formula & space group & case & method & remark & result & lab value \\
\hline
Cu4Ni & I4/mmm, #139 & - & EAM (force field) & - & shear modulus (Hill average) 57.44 GPa; Young's modulus (Hill average) 150.7 GPa; elastic constant C11 236.2 GPa; elastic constant C12 57.19 GPa; elastic constant C13 111.3 GPa; elastic constant C33 168.8 GPa & - \\
WMoPd4 & P4/mmm & +1.5% shear strain between [001] and [110] & MACE-MPA-0 (machine-learned potential) & - & energy relative to the unstrained cell 1.118 meV/atom; shear stress 1.548 GPa & - \\
CuPt12Ti3 & P4/mmm, #123 & - & LDA & doubtful: it includes the strain energy of another functional's geometry & formation energy -0.72 eV per atom & - \\
Hf6Co4Cu5Au & Amm2 & -1.6% uniaxial strain along [001] & HSE06 & - & computed band gap 0.00 eV & - \\
FeCaSrGeO6 & F-43m, #216 & in the SrCaFeSnO6 lattice & r2SCAN & - & magnetic moment 0.42 μB per atom & - \\
Y3FeGa5 & P-62m & - & SevenNet-l3i5 (machine-learned potential) & - & lowest optical phonon at the zone centre (negative if imaginary) 77.35 cm⁻¹ & - \\
VTiMgO4 & Cm, #8 & - & r2SCAN & not the ground state & density of states within about 0.2 eV of the Fermi level 0.163 states/eV per atom; spin polarisation near the Fermi level -0.18 %; largest spin moment on one atom 2.205 μB & - \\
rock-salt InP & Fm-3m, #225 & biaxial ε∥ = -0.5%, (001) plane & AM05 & - & computed band gap 0.00 eV & unstrained InP (F-43m): band gap = 1.35 eV (300 K) \\
InKCl3 & R3, #146 & - & r2SCAN & - & volume 31.7 Å³ per atom & - \\
ilmenite-type SnCdO3 & - & uniaxial [11-20] strain of +1% & r2SCAN & - & computed smallest direct gap 1.857 eV & unstrained SnCdO3 (ilmenite, R-3): band gap = 3.07 eV \\
Ga2B2N3As & P3m1 & at 2 GPa & rev-vdW-DF2 & - & reflectance at 589 nm 60.81 %; refractive index at 589 nm 1.046; extinction coefficient at 589 nm 2.548; refractive index at 193 nm 1.474; extinction coefficient at 193 nm 1.777 & - \\
BiAgNa2S4 & P2, #3 & - & PBEsol & - & density of states within about 0.4 eV of the Fermi level 0.380 states/eV per atom; energy relative to the I-4 order -93.19 meV/atom & - \\
KMg4PAs2 & P4/mmm & at 4 GPa & HSE06 & - & volume 22.2 Å³ per atom & - \\
PbNi2V & P21/m, #11 & - & SCAN & - & density of states within about 0.2 eV of the Fermi level 0.873 states/eV per atom & - \\
ScInBrI3 & P1, #1 & in the AuScBrI3 lattice & r²SCAN+rVV10 & - & mean distance to the nearest neighbour 2.723 Å; mean distance from the In site to its 2 nearest neighbours 3.055 Å & - \\
Sr2Ba2Mg2P2BiSb & Cm, #8 & - & HSE12 & - & computed smallest direct gap 1.238 eV & - \\
Al2Ag7 & P-3m1, #164 & - & PBEsol & - & computed band gap 0.00 eV & - \\
C3H6MoN2O6 & P21/m, #11 & under 1.5 GPa & r²SCAN+rVV10 & - & longest distance from H to its first shell of neighbours 1.076 Å; change in volume -6.002 % & - \\
SnCuNiPd & Pmmm, #47 & shear strain of +2.4% between the [001] and [010] directions & MACE-MPA-0 (machine-learned potential) & without LO-TO splitting & highest zone-center phonon 205 cm⁻¹ & - \\
α-V2O5 & Pmmn, #59 & - & vdW-DF-C09 & - & volume 12.1 Å³ per atom & volume = 12.80 Å³/atom (292 K, diffraction) \\
Ag2ZnSiTe3S & P1, #1 & - & HSE06 & - & volume 27.6 Å³ per atom & - \\
C2H6Cl2SO & P21 & - & HSE06+BSE & - & binding energy of the lowest direct exciton 2.509 eV; energy of the lowest bright exciton 2.734 eV & - \\
ZnNi4U & F-43m, #216 & biaxial ε∥ = +1.6%, (001) plane & PBEsol & - & reflectance at 589 nm 60.74 %; refractive index at 589 nm 3.703; extinction coefficient at 589 nm 3.951; refractive index at 193 nm 1.319; extinction coefficient at 193 nm 2.488 & - \\
Zn3Ni2Nb2 & C2/m, #12 & uniaxial [010] strain of +2% & MS-PBEl & - & density of states within about 0.2 eV of the Fermi level 0.624 states/eV per atom & - \\